According to hybrid DFT (HSE06), Cd2HgZnTe4 in Pm, No. 6 has a calculated widest gap near the Fermi level of 1.139 eV and a calculated gap between filled and empty levels of 1.139 eV.

According to DSH, MgCd5Te6 in P2, No. 3 has a calculated widest gap near the Fermi level of 2.142 eV and a calculated gap between filled and empty levels of 2.142 eV.

According to RS-DDH, a neutral S-site vacancy (site 3 of 4) in MgCd5S6 in R3, No. 146 (cell size N_atoms = 24) has a calculated widest gap near the Fermi level of 2.717 eV and a calculated gap between filled and empty levels of 2.717 eV.

At the DFT (r2SCAN) level, Au on the Cu site (site 2 of 2) in LaAgCu2F8 in C2, No. 5 (1 of 4 replaced) shows a calculated widest gap near the Fermi level of 2.561 eV and a calculated gap between filled and empty levels of 0.000 eV.

At the hybrid DFT (HSE06) level, a neutral H-site vacancy in KHBr2 in P63/mmc, No. 194 (cell size N_atoms = 32) shows a calculated widest gap near the Fermi level of 3.026 eV, a calculated gap between filled and empty levels of 2.025 eV, a net spin moment of the cell of 1 μB and a largest spin moment on one atom of 0.420 μB.

At the HSE06+D3(BJ) level, a neutral Se-site vacancy (site 7 of 10) in Zr2TiSn2Se10 in P3m1, No. 156 (cell size N_atoms = 45) shows a calculated widest gap near the Fermi level of 0.748 eV and a calculated gap between filled and empty levels of 0.748 eV.

At the r2SCAN+D3(BJ)-ATM level, InGa3P2As2 in Amm2, No. 38 shows a calculated widest gap near the Fermi level of 1.021 eV and a calculated gap between filled and empty levels of 1.021 eV.

Experimentally, undoped ZnSe (wurtzite, P63mc) has a band gap of 2.79 eV (0 K). According to B1WC, W on the Zn site in wurtzite ZnSe (1 of 18 replaced) (remark: doubtful: the k-mesh, or the interpolation on it, may be too coarse) has a calculated widest gap near the Fermi level of 0.706 eV, a net spin moment of the cell of 2.004 μB and a largest spin moment on one atom of 2.007 μB.

According to optB88-vdW, Ba on the K site in Rb3KAg2Sb2 in Pm, No. 6 (1 of 4 replaced) has a calculated widest gap near the Fermi level of 1.160 eV and a calculated gap between filled and empty levels of 0.000 eV.

At the hybrid DFT (HSE06) level, Pb on the Sb site in SrCaSb in I4/mmm, No. 139 (1 of 10 replaced) shows a calculated widest gap near the Fermi level of 0.476 eV, a calculated gap between filled and empty levels of 0.000 eV, a net spin moment of the cell of 1 μB and a largest spin moment on one atom of 0.032 μB.

According to hybrid DFT (HSE06), Ir on the Ag site (site 2 of 2) in Ag2ZnSiO4 in Pc, No. 7 (1 of 8 replaced) has a calculated widest gap near the Fermi level of 1.394 eV and a calculated gap between filled and empty levels of 1.394 eV.

According to DFT (PBEsol), a neutral Mg-site vacancy in MgY2GeO6 in R-3, No. 148 (cell size N_atoms = 40) has a calculated widest gap near the Fermi level of 4.784 eV and a calculated gap between filled and empty levels of 0.000 eV.

When MgMoO4 (C2/m) is measured, the band gap is 4.97 eV (single crystal, optical absorption edge). According to PBE0+SOC, wolframite-type MgMoO4 in P2/c, No. 13 has a calculated widest gap near the Fermi level of 4.855 eV and a calculated gap between filled and empty levels of 4.855 eV.

According to hybrid DFT (HSE06), Cl on the Se site (site 1 of 2) in TiSn3S4Se4 in C2, No. 5 (1 of 8 replaced) has a calculated widest gap near the Fermi level of 0.892 eV and a calculated gap between filled and empty levels of 0.000 eV.

According to DD-r2SCANH, Bi on the As site in LiFeAs2O7 in C2, No. 5 (1 of 6 replaced) has a calculated widest gap near the Fermi level of 3.388 eV, a calculated gap between filled and empty levels of 3.388 eV, a net spin moment of the cell of 15 μB and a largest spin moment on one atom of 4.292 μB.

According to DFT (r2SCAN), B on the Be site in BeZn3Te4 in P3m1, No. 156 (1 of 4 replaced) (remark: doubtful: the moment doesn't fit the electron count, so bands are partly filled on this k-mesh) has a calculated widest gap near the Fermi level of 0.444 eV and a calculated gap between filled and empty levels of 0.000 eV.

At the hybrid DFT (HSE06) level, Ga4GeSb2Te in I-42m, No. 121 shows a calculated widest gap near the Fermi level of 0.864 eV and a calculated gap between filled and empty levels of 0.864 eV.

According to r2SCANh, a neutral Ta-on-Al antisite defect in Ba2AlTaO6 in Fm-3m, No. 225 (cell size N_atoms = 40) has a calculated widest gap near the Fermi level of 3.657 eV and a calculated gap between filled and empty levels of 0.000 eV.

At the RS-DDH level, a neutral O-site vacancy (next to 1 Ag and 3 Ga) in Ag2CrGaO4 in C2/m, No. 12 (cell size N_atoms = 32) shows a calculated widest gap near the Fermi level of 1.749 eV, a calculated gap between filled and empty levels of 1.749 eV, a net spin moment of the cell of 0.000 μB and a largest spin moment on one atom of 2.575 μB.

Experimentally, undoped GaSe (R3m) has a band gap of 2.1 eV (Photoluminescence). At the MS-PBEl level, Ru on the Ga site (site 2 of 2) in gamma-GaSe in R3m, No. 160 (1 of 14 replaced) shows a calculated widest gap near the Fermi level of 0.327 eV and a calculated gap between filled and empty levels of 0.000 eV.

According to hybrid DFT (HSE06), Ba2LaFeO6 in Fm-3m, No. 225 (remark: not the ground state) has a calculated widest gap near the Fermi level of 2.217 eV, a calculated gap between filled and empty levels of 2.217 eV and a largest spin moment on one atom of 2.826 μB.

At the hybrid DFT (HSE06) level, CaCoS2O8 in C2/m, No. 12 shows a calculated widest gap near the Fermi level of 4.943 eV, a calculated gap between filled and empty levels of 4.943 eV and a largest spin moment on one atom of 2.705 μB.

When undoped GaF3 (rhombohedral, R-3c) is measured, the band gap is 9.6 eV. At the CAM-B3LYP level, a neutral F-site vacancy in GaF3 in R-3c, No. 167 (cell size N_atoms = 32) shows a calculated widest gap near the Fermi level of 5.731 eV, a calculated gap between filled and empty levels of 3.959 eV, a net spin moment of the cell of 1 μB and a largest spin moment on one atom of 0.172 μB.

In experiments on LaNbO4 (C2/c), the optical gap is 4.35 eV (from a fit that allows for excitons, at an unstated temperature, by diffuse reflectance, on a powder). According to hybrid DFT (HSE06), Na on the La site in fergusonite LaNbO4 (1 of 4 replaced) has a calculated widest gap near the Fermi level of 4.157 eV, a calculated gap between filled and empty levels of 0.000 eV, a net spin moment of the cell of 2 μB and a largest spin moment on one atom of 0.434 μB.

At the hybrid DFT (HSE06) level, LiCu2SbSe4 in I-42m, No. 121 (remark: doubtful) shows a calculated widest gap near the Fermi level of 0.938 eV.

At the r2SCAN0 level, neutral interstitial He in Ba3PtAs4 in Immm, No. 71 (cell size N_atoms = 40) (remark: doubtful) shows a calculated widest gap near the Fermi level of 0.978 eV and a calculated gap between filled and empty levels of 0.978 eV.

According to DD-RSH-CAM, Zn on the Cu site in KCuTe in P63/mmc, No. 194 (1 of 8 replaced) has a calculated widest gap near the Fermi level of 1.149 eV and a calculated gap between filled and empty levels of 0.000 eV.

At the DFT (r2SCAN) level, Al substituting for Ga (site 2 of 4) in Ga7NAs6 in I-4m2 (1 in 14) shows a calculated widest gap near the Fermi level of 0.609 eV and a calculated gap between filled and empty levels of 0.609 eV.

According to vdW-DF2, S on the O site (site 1 of 4) in HfVO4 in C2/m, No. 12 (1 of 24 replaced) (remark: doubtful) has a calculated widest gap near the Fermi level of 0.965 eV.

At the DFT (r2SCAN) level, a neutral Zn-site vacancy in Ca3ZnO4 in Cmmm, No. 65 (cell size N_atoms = 32) (remark: doubtful: the moment doesn't fit the electron count, so bands are partly filled on this k-mesh) shows a calculated widest gap near the Fermi level of 3.498 eV and a calculated gap between filled and empty levels of 0.000 eV.

In the lab, HfO2 (phase not stated) shows a band gap of 5.8 eV (approximate). At the rev-vdW-DF2 level, cotunnite HfO2 shows a calculated widest gap near the Fermi level of 3.395 eV and a calculated gap between filled and empty levels of 3.395 eV.

According to M06-2X, CsK2ScP2O8 in P-3m1, No. 164 has a calculated widest gap near the Fermi level of 9.645 eV and a calculated gap between filled and empty levels of 9.645 eV.